crystal & symmetry & case & functional & remark & result & experiment \\
\hline
chalcopyrite BCuS$_2$ & - & substitutional cobalt on the boron site, 1 in 10 & HSE06 & - & calculated largest energy gap near the Fermi level 2.028 eV; calculated HOMO-LUMO energy gap ΔE$_{HL}$ 0.000 eV; net magnetic moment of the simulation cell (spin only) 2 Bohr magnetons; largest single-site spin moment (m$_{max}$) 2.309 Bohr magnetons & BCuS2 (I-42d): optical gap = 3.61 eV (at an unstated temperature, by diffuse reflectance, on a powder) \\
Ga2Se2Te & I41md & Sn substituting for Te, 1 in 8 & DD-r²SCANH+SOC & - & calculated largest energy gap near the Fermi level 1.710 eV; calculated HOMO-LUMO energy gap ΔE$_{HL}$ 1.710 eV & - \\
MgGeP2 & I-42d & Y substituting for Mg, 1 in 8 & LDA & - & calculated largest energy gap near the Fermi level 1.161 eV; calculated HOMO-LUMO energy gap ΔE$_{HL}$ 0.000 eV & undoped MgGeP2 (sphalerite, F-43m): band gap = 2.0 eV \\
germanium(II) telluride & - & 2D form & HSE06 & - & calculated largest energy gap near the Fermi level 2.419 eV; calculated HOMO-LUMO energy gap ΔE$_{HL}$ 2.419 eV & - \\
MgLa2PtO6 & P21/c & - & HSE06 & - & calculated largest energy gap near the Fermi level 3.969 eV; calculated HOMO-LUMO energy gap ΔE$_{HL}$ 3.969 eV & - \\
Ba2OsInO6 & Fm-3m & - & HSE06 & not the ground state & calculated largest energy gap near the Fermi level 2.259 eV; calculated HOMO-LUMO energy gap ΔE$_{HL}$ 2.259 eV; largest single-site spin moment (m$_{max}$) 1.677 Bohr magnetons & - \\
gallium monoarsenide & - & - & HSE06 & - & calculated largest energy gap near the Fermi level 1.361 eV; calculated HOMO-LUMO energy gap ΔE$_{HL}$ 1.361 eV & band gap = 1.35 eV (cubic) \\
zirconium tungstate & Pmn2$_1$ & substitutional tantalum on the zirconium site, 1 in 4 & HSE06 & - & calculated largest energy gap near the Fermi level 4.094 eV; net magnetic moment of the simulation cell (spin only) 1 Bohr magnetons; largest single-site spin moment (m$_{max}$) 0.447 Bohr magnetons & undoped ZrW2O8 (P213): band gap = 4.0 eV \\
AgGeTaO5 & C2/c & Pt substituting for Ag, 1 in 4 & HSE06 & - & calculated largest energy gap near the Fermi level 2.089 eV; calculated HOMO-LUMO energy gap ΔE$_{HL}$ 2.089 eV; net magnetic moment of the simulation cell (spin only) 1 Bohr magnetons; largest single-site spin moment (m$_{max}$) 0.697 Bohr magnetons & - \\
BGaPSb & P3m1 & neutral vacancy on the antimony sublattice, 36-atom cell & PBEsol+D3 & - & calculated largest energy gap near the Fermi level 0.328 eV; calculated HOMO-LUMO energy gap ΔE$_{HL}$ 0.000 eV & - \\
InGaAl4Sb6 & Pm & - & HISS & - & calculated largest energy gap near the Fermi level 1.620 eV; calculated HOMO-LUMO energy gap ΔE$_{HL}$ 1.620 eV & - \\
Pb3Zr2TiO9 & Amm2 & neutral Zr vacancy, 30-atom cell & TPSS & - & calculated largest energy gap near the Fermi level 1.256 eV; calculated HOMO-LUMO energy gap ΔE$_{HL}$ 1.256 eV & - \\
Li2BrI & #8 & bromine-site selenium (Se_Br) (site 1 of 2), 1 of 12 replaced & r²SCAN+rVV10 & - & calculated largest energy gap near the Fermi level 3.618 eV; calculated HOMO-LUMO energy gap ΔE$_{HL}$ 0.881 eV & - \\
zinc molybdenum oxide & P2/c & substitutional manganese on the molybdenum site, 1 in 4 & RS-DDH & - & calculated largest energy gap near the Fermi level 2.692 eV; calculated HOMO-LUMO energy gap ΔE$_{HL}$ 2.692 eV; net magnetic moment of the simulation cell (spin only) 1 Bohr magnetons; largest single-site spin moment (m$_{max}$) 2.826 Bohr magnetons & undoped ZnMoO4 (wolframite, P2/c): band gap = 3.22 eV \\
AgNCO & R-3 & - & HSE03 & - & calculated largest energy gap near the Fermi level 3.984 eV; calculated HOMO-LUMO energy gap ΔE$_{HL}$ 3.984 eV & - \\
monoclinic fergusonite lutetium orthoniobate & - & substitutional sulfur on the oxygen site (3-fold site), 1 in 16 & r2SCAN & - & calculated largest energy gap near the Fermi level 2.847 eV; calculated HOMO-LUMO energy gap ΔE$_{HL}$ 2.847 eV & - \\